First-principles data

| Crystal | Symmetry | Case | Theory | Remark | Result | experimental value |
|---|---|---|---|---|---|---|
| Zn$_2$STe | R3m, No. 160 | - | TPSS | - | calculated E$_g$ 0.49 eV | ZnS0.5Te0.5 (alloy): band gap = 2.36 eV |
| CoNiAl | Cm | +1% biaxial strain in the (001) plane | GGA-PBE | - | longest Co bond length in the first coordination shell 2.998 angstrom; relative change in the (001) interplanar spacing -0.930 % | - |
| AlAuIn$_2$Sb$_4$ | P-4m2, No. 115 | - | MACE-MPA-0 (machine-learned potential) | without LO-TO splitting | highest Γ-point phonon frequency 274 cm⁻¹ | - |
| Ca3Hf3Pb2C2 | P-4m2 | on the lattice of Ca3Hf3Sn2C2 | SCAN | - | near-Fermi-level density of states (DOS, window half-width ≈ 0.2 eV) 0.518 states/eV per atom | - |
| periclase (MgO) | - | -2.4% uniaxial strain along [111], other dimensions held | GW (G0W0@PBE) | - | calculated min. direct gap 7.813 eV | unstrained MgO (NaCl type, Fm-3m): band gap = 8.0 eV |
| cuprite (Cu$_2$O) | - | +3% uniaxial strain along [111] | PET-OMat-S (machine-learned potential) | - | atomic volume 13.1 Å³/atom | unstrained Cu2O (Pn-3m): volume = 12.97 Å³/atom (diffraction) |
| Cd$_3$S$_2$Se | P3m1, No. 156 | -2% biaxial strain in the (10-10) plane | PET-OMAD-S (machine-learned potential) | - | strain energy 4.787 meV/atom; direction-averaged in-plane stress σ$_{ip}$ (positive for tension) -1.490 GPa | - |
| RuTiSr$_2$O$_6$ | I4/m, No. 87 | - | MACE-MPA-0 (machine-learned potential) | - | elastic stiffness c11 236.1 GPa; elastic stiffness c12 107.2 GPa; elastic stiffness c13 117.5 GPa; elastic stiffness c33 257.5 GPa; elastic stiffness c44 -29.98 GPa | - |
| PdCa$_2$O$_3$ | Immm, No. 71 | - | GGA-PBE | doubtful: the gap is so narrow that the bands may be crossed or inverted | calculated min. direct gap 0.515 eV | - |
| TaMo2Cu2Al6 | Cm | - | PET-OMat-S (machine-learned potential) | - | bulk modulus K 137 GPa | - |
| MoZrS$_4$ | P2/m, No. 10 | - | DFT-LDA | - | near-Fermi-level density of states (DOS, window half-width ≈ 0.2 eV) 0.700 states/eV per atom; maximum site-projected spin moment 0.000 Bohr magnetons | - |
| ZnMgSi$_2$O$_6$ | C2/c, No. 15 | - | rSCAN | - | electron effective mass 0.46 m0 | - |
| CdCaI$_4$ | P2/m, No. 10 | - | PET-OMat-S+D3(BJ) (machine-learned potential) | without LO-TO splitting | highest Γ-point phonon frequency 202 cm⁻¹ | - |
| Ru$_2$Sr$_3$O$_5$Br$_2$ | I4/mmm, No. 139 | - | GGA-PBEsol | - | formation enthalpy -1.85 eV/atom | - |
| RbKCl2 | P4/mmm | +1% uniaxial strain along [100] | GW (G0W0@PBE) | - | calculated min. direct gap 7.650 eV | - |
| c-Si | - | - | GFN1-xTB (tight binding) | - | modulus of rigidity (Hill average) 47.10 GPa; Young's modulus E in the Hill approximation 119.0 GPa; elastic stiffness c11 129.4 GPa; elastic stiffness c12 61.32 GPa; elastic stiffness c44 58.52 GPa; Poisson's ratio (Voigt–Reuss–Hill average) 0.264 | shear modulus = 66.2 GPa, Young's modulus = 165 GPa (single crystal, whisker), C11 = 165.7 GPa (diamond cubic, single crystal, 300 K, picosecond acoustics phonon imaging), C12 = 65.23 GPa (diamond cubic, single crystal), C44 = 79.6 GPa (cubic, single crystal, 298 K), Poisson's ratio = 0.22 (diamond, single crystal) |